{"compound": "gadolinium gallium garnet (Ga5Gd3O12)", "method": "PBE+D3", "bulk modulus K [GPa]": 159, "expt.": "bulk modulus = 171 GPa (garnet)"}
{"compound": "zircon ErO4V", "method": "rVV10", "bulk modulus K [GPa]": 141, "expt.": "bulk modulus = 136 GPa (from Brillouin-scattering elastic constants)"}
{"compound": "cubic BaO3Sn", "method": "HSEsol", "bulk modulus K [GPa]": 173, "expt.": "bulk modulus = 178 GPa (cubic perovskite, powder, high-pressure x-ray diffraction)"}
{"compound": "La2Zr2O7", "space_group": "Fd-3m", "method": "r2SCAN+D3", "bulk modulus K [GPa]": 173, "expt.": "bulk modulus = 168 GPa (powder, synchrotron XRD in a diamond anvil cell)"}
{"compound": "Y-123 (Ba2Cu3O7Y)", "method": "r2SCAN, Reuss's bound at 300 K", "bulk modulus K [GPa]": 107, "expt.": "bulk modulus = 106 GPa (powder, 0 K, ultrasonic pulse-echo)"}
{"compound": "AlCCr2 MAX phase", "space_group": "P6_3/mmc, #194", "method": "PBEsol, Reuss's bound at 300 K, on the crystal relaxed again in that", "bulk modulus K [GPa]": 193, "expt.": "bulk modulus = 165 GPa (MAX phase)"}
{"compound": "scheelite GeHfO4", "method": "revPBE+D3", "bulk modulus K [GPa]": 216, "expt.": "bulk modulus = 242 GPa"}
{"compound": "bcc V", "method": "PBE+D3", "bulk modulus K [GPa]": 199, "expt.": "bulk modulus = 155 GPa (bcc, single crystal, 300 K, adiabatic)"}
{"compound": "NdPO4", "space_group": "P21/c", "method": "revPBE", "bulk modulus K [GPa]": 99, "expt.": "bulk modulus = 127 GPa (polycrystal)"}
{"compound": "zircon-type HoO4P", "method": "vdW-DF-cx", "bulk modulus K [GPa]": 155, "expt.": "bulk modulus = 152 GPa (zircon, single crystal, 300 K, high-pressure single-crystal XRD)"}
{"compound": "hexagonal LuMnO3", "space_group": "P6_3cm, #185", "method": "optB88-vdW", "bulk modulus K [GPa]": 167}
{"compound": "2H-AlN", "method": "r2SCANh", "bulk modulus K [GPa]": 215, "expt.": "bulk modulus = 201 GPa"}
{"compound": "monoclinic H62Mg48O147Si34", "space_group": "Pm, #6", "method": "PBE, Reuss's bound, as under hydrostatic pressure", "bulk modulus K [GPa]": 47}
{"compound": "chalcopyrite GeP2Zn", "method": "PBE, under hydrostatic pressure", "bulk modulus K [GPa]": 74, "expt.": "bulk modulus = 79 GPa (energy-dispersive x-ray diffraction in a diamond anvil cell)"}
{"compound": "monoclinic O2Zr", "space_group": "P2_1/c, #14", "method": "vdW-DF-cx", "bulk modulus K [GPa]": 160, "expt.": "bulk modulus = 187 GPa (single crystal, average of single-crystal elastic constants from Brillouin scattering)"}
{"compound": "FeV2O4", "space_group": "Fd-3m", "method": "r2SCAN+D4", "bulk modulus K [GPa]": 206}